First-principles data

formula & symmetry & system & theory & remark & formation energy [eV per atom] & experiment \\
\hline
VSn2S6 & C2/m & - & DFT (r2SCAN) & doubtful: it includes the strain energy of another functional's geometry & -0.62 & - \\
Ba2Rh2Zn & Immm & - & PET-MAD-S 1.6 (machine-learned potential) & - & -0.37 & - \\
CoFe6 & R-3m & - & vdW-DF2 & doubtful: it includes the strain energy of another functional's geometry & 0.26 & - \\
Ba2AlGaSn2H2 & P3m1, #156 & - & SG4 & doubtful: it includes the strain energy of another functional's geometry & -0.53 & - \\
Ga4N2PAs & P3m1 & P3m1 order with 10% unlike pairs & PET-OMat-S (machine-learned potential) & - & -0.16 & - \\
MgCdGe2O4 & Pmm2, #25 & - & rSCAN & doubtful: it includes the strain energy of another functional's geometry & -1.45 & - \\
Sr4SbAsBr2 & P21/m & - & DFT (r2SCAN) & - & -1.82 & - \\
LaMnAl4 & Pmma, #51 & - & DFT (r2SCAN) & - & -0.38 & - \\
HfPd2Co & P4/mmm, #123 & - & MS2 & - & -0.64 & - \\
KTiTe2 & R3m, #160 & - & TPSS & doubtful: it includes the strain energy of another functional's geometry & -0.87 & - \\
Re4Se3Te5 & Cm, #8 & - & optPBE-vdW & doubtful: it includes the strain energy of another functional's geometry & 0.01 & - \\
ZnWO4 & I41/a, #88 & - & LAK & doubtful: it includes the strain energy of another functional's geometry & -2.14 & ZnWO4 (P2/c): formation enthalpy -1231 kJ/mol (298 K, Kubaschewski's thermochemical tables) \\
LaYFe2CSi2 & Cm, #8 & - & hybrid DFT (HSE06) & - & -0.28 & - \\
PtPd3Ga4 & R3, #146 & - & vdW-DF3-opt2 & - & -0.63 & - \\
C7H8N4Se & P21 & - & MACE-MPA-0+D3(BJ) (machine-learned potential) & - & -0.09 & - \\
Hg3TeSe2 & Cmc21, #36 & - & GAM & - & -0.05 & - \\